At the GW (G0W0 from r²SCAN) level, orthorhombic Cs<sub>2</sub>S<sub>3</sub> in Cmc2<sub>1</sub> shows a computed smallest direct band-gap energy E<sub>g</sub>,dir of 3.44 eV, a renormalisation factor Z at the valence-band maximum of 0.77, a CBM quasiparticle weight Z of 0.79, a computed E<sub>gap</sub> with SO coupling of 3.39 eV and a computed lowest direct energy gap with spin–orbit effects of 3.44 eV. At the r²SCAN+rVV10 level, rhombohedral NiCo<sub>3</sub>Te<sub>8</sub> in R-3m shows a Ni-3d N(E<sub>F</sub>) per eV per Ni atom of 0.25, a Co-3d N(E<sub>F</sub>) per eV per Co atom of 0.44, a Te-5s N(E<sub>F</sub>) per eV per Te atom of 0.007 and a Te-5p N(E<sub>F</sub>) per eV per Te atom of 0.37. According to r2SCAN, tetragonal Mg<sub>3</sub>Ag<sub>12</sub>Al in P4/mmm has a ħω_p of 7.77 eV, an rms band velocity at the Fermi level of 11.9 ×10⁵ m/s, a product of resistivity and mean free path of 10.1 ×10⁻¹⁶ Ω m², a minimum unscreened plasma frequency of 7.50 eV, a maximum Drude plasma frequency of 7.91 eV and a product of resistivity and electron mean free path along the most favourable axis of 9.62 ×10⁻¹⁶ Ω m². At the r2SCAN level, hexagonal Na<sub>6</sub>ZnS<sub>4</sub> in P6<sub>3</sub>mc shows an energy separation ΔE to the next valence band of 0.10 eV. At the r2SCAN level, YTiP2 in R-3m shows a ħω_p of 3.61 eV, an rms band velocity at the Fermi level of 4.34 ×10⁵ m/s, a product of resistivity and mean free path of 17.8 ×10⁻¹⁶ Ω m², a minimum unscreened plasma frequency of 3.57 eV, a maximum Drude plasma frequency of 3.68 eV and a product of resistivity and electron mean free path along the most favourable axis of 17.3 ×10⁻¹⁶ Ω m². At the r2SCAN level, rhombohedral Y<sub>2</sub>Zn<sub>16</sub>Al in R3m shows a lightness (L*) of 83, a CIELAB a* of 0.00, a b* of -5 and a CIE 1976 a,b chroma of 5. According to r2SCAN, monoclinic Li<sub>2</sub>MnUSe<sub>4</sub> in P2/m has a mean atomic volume of 22.0 Å³/atom. According to r²SCAN+U+rVV10, TiH2Br3 in P63/mmc has an electric field gradient V<sub>zz</sub> at Ti of -9.16 ×10²¹ V/m², a η of the EFG at Ti of 0.00, a Ti quadrupolar coupling constant C<sub>Q</sub> (absolute value) of 54.7 MHz, a highest zero-field quadrupole resonance frequency of the Ti nuclei of 11.7 MHz, an electric field gradient V<sub>zz</sub> at H of 3.25 ×10²¹ V/m² and a η of the EFG at H of 0.00. At the r2SCAN level, monoclinic VNi<sub>4</sub>Zn in C2/m shows a mean atomic volume of 11.2 Å³/atom. At the r2SCAN level, cubic HfRhZnAl in F-43m shows an incompressibility of 162 GPa. At the r2SCAN level, orthorhombic HfTaGe in Pnma shows a Hf 5d orbital occupancy per atom of 3.1, a normalized first moment of the occupied Hf 5d projected density of states about E<sub>F</sub> of -2.01 eV, a Ta 5d orbital occupancy per atom of 4.1, a normalized first moment of the occupied Ta 5d projected density of states about E<sub>F</sub> of -1.88 eV, a Ge 4s orbital occupancy per atom of 1.2 and a normalized first moment of the occupied Ge 4s projected density of states about E<sub>F</sub> of -9.37 eV. According to r2SCAN, orthorhombic CaNiPt in Imma (remark: metallic, and in good metals electrons carry most of the heat) has a ratio of bulk to shear moduli (K/G) of 2.28, a longitudinal sound velocity of 4.55 km/s, a S-wave velocity V<sub>S</sub> of 2.40 km/s, an average sound velocity of 2.68 km/s, a Debye characteristic temperature of 312 K and a minimum lattice thermal conductivity κ<sub>min</sub> of 0.79 W/(m·K). At the r2SCAN level, tetragonal CaRh<sub>2</sub>GeSi in P4/nmm shows a lightness (L*) of 80, a CIELAB a* of 3, a b* of 10 and a CIE 1976 a,b chroma of 11. According to r2SCAN, tetragonal YMg<sub>2</sub>SnN in P4/mmm has a minimum magnesium–nitrogen bond distance d<sub>min</sub> of 2.21 Å, a minimum yttrium–nitrogen bond distance d<sub>min</sub> of 2.37 Å and a minimum yttrium–tin bond distance d<sub>min</sub> of 3.12 Å. According to r2SCAN, orthorhombic Ba<sub>4</sub>PtZn<sub>3</sub> in Pmm2 has an incompressibility of 22 GPa. According to r²SCAN+rVV10, Sr2GeSbTe5 in Cmc21 has a mean net atomic charge of Sr from Bader analysis of 1.50 e, a mean net atomic charge of Ge from Bader analysis of 0.37 e, a mean net atomic charge of Sb from Bader analysis of 0.65 e and a mean net atomic charge of Te from Bader analysis of -0.80 e. At the r2SCAN level, orthorhombic CaO<sub>2</sub> in Pna2<sub>1</sub> shows a m<sub>e</sub>*[001] of 1.1 m₀, an effective electron mass in the a direction of 5.6 m₀ and a m<sub>e</sub>* along b of 7.7 m₀. According to r²SCAN+rVV10, monoclinic C<sub>9</sub>H<sub>7</sub>NS<sub>2</sub> in P2<sub>1</sub>/c has a mean atomic volume of 11.1 Å³/atom. As measured, it has a volume of 11.28 Å³/atom (295 K, diffraction). At the r2SCAN level, U2Fe3Si5 in Ibam shows a mean net atomic charge of U from Bader analysis of 1.44 e, a mean net atomic charge of Fe from Bader analysis of -0.35 e and a mean net atomic charge of Si from Bader analysis of -0.36 e. According to r2SCAN, tetragonal Na<sub>5</sub>Pr<sub>4</sub>Si<sub>4</sub>O<sub>16</sub>F in I-4 has an energy separation ΔE to the next valence band of 0.00 eV. According to r2SCAN, Li2MgGeSe4 in Pmn21 has a hole mass along the a-axis of 0.51 m₀, a hole eff. mass (c direction) of 3.3 m₀ and a m<sub>h</sub>* along b of 7.5 m₀. According to r²SCAN+rVV10, Cs2UO2Se2 in C2/m has a distance to the convex hull of 0.0 meV per atom, a cohesive energy of 4.94 eV/atom, a density of 5.65 g/cm3 and a formation energy with SOC of -2.296 eV/atom. According to r2SCAN, Gd2W2O9 in Pbcn has a minimum tungsten–oxygen bond distance d<sub>min</sub> of 1.75 Å and a minimum gadolinium–oxygen bond distance d<sub>min</sub> of 2.22 Å. At the r2SCAN level, triclinic Ni<sub>2</sub>B in P-1 shows an average QTAIM atomic volume of Ni of 10.5 Å³ and an average QTAIM atomic volume of B of 6.9 Å³.